DFT results

## In2BP3O12 (space group P63/m)
BLYP results
computed bandgap: 3.65 eV

## corundum-type dirhodium trioxide, at the r2SCAN geometry
G₀W₀@r²SCAN results
computed bandgap: 1.62 eV
experimental value: band gap 1.4 eV (I)

## rock-salt BaO (space group Fm-3m)
revPBE+D3 results
computed bandgap: 2.14 eV
experimental value: band gap 4.0 eV (rocksalt)

## cadmium monoxide (space group Fm-3m)
HSEsol results
computed bandgap: 0.88 eV
experimental value: optical gap 2.3 eV

## TlAgTe2 (space group I-4m2)
B3LYP results
computed bandgap: 0.00 eV
experimental value: TlAgTe2 (phase not stated): band gap 0.6 eV

## Ba6Al4(B6O13)(B6O14)(BO3)2 (space group P-1), at the r2SCAN geometry
r²SCAN0 results
computed bandgap: 7.31 eV

## Na2Ta4O11 (space group R-3c)
HSE06+D3 results
computed bandgap: 5.15 eV
experimental value: band gap 4.1 eV (powder, UV-vis diffuse reflectance)

## lithium metagallate (space group Pna21), at the r2SCAN geometry
QSGW results
computed bandgap: 7.78 eV
experimental value: band gap 5.2 eV

## monoclinic samarium orthoniobate
HSEsol results
remark: 4f levels left out
computed bandgap: 5.14 eV
experimental value: band gap 4.95 eV (monoclinic fergusonite, powder, UV-vis diffuse reflectance)

## CsLu7S11 (space group Cmce), structure relaxed with r2SCAN+rVV10
HISS results
computed bandgap: 3.22 eV

## indium mononitride
r²SCAN+D4 results
computed bandgap: 0.09 eV
experimental value: band gap 0.7 eV (300 K, direct)

## caesium tetrachlorocuprate (space group Pnma)
rVV10 results
computed bandgap: 0.31 eV

## cadmium(II) telluride, structure relaxed with r2SCAN+rVV10
r²SCAN0 results
computed bandgap: 2.47 eV
experimental value: band gap 1.56 eV (bulk)

## InSb2S4Cl (space group C2/m), structure relaxed with r2SCAN+rVV10
G₀W₀@r²SCAN results
computed bandgap: 2.36 eV
experimental value: band gap 1.8 eV (UV-vis diffuse reflectance)

## claudetite (arsenious oxide) (space group P21/c)
HSE06+D3 results
computed bandgap: 5.04 eV
experimental value: band gap 4.0 eV (monoclinic)

## pyrochlore La2Hf2O7 (space group Fd-3m)
HSE06+D3 results
computed bandgap: 5.95 eV
experimental value: La2Hf2O7 (pyrochlore, Fd-3m): optical gap 5.55 eV (film, indirect, annealed at 950 C, transmittance Tauc plot)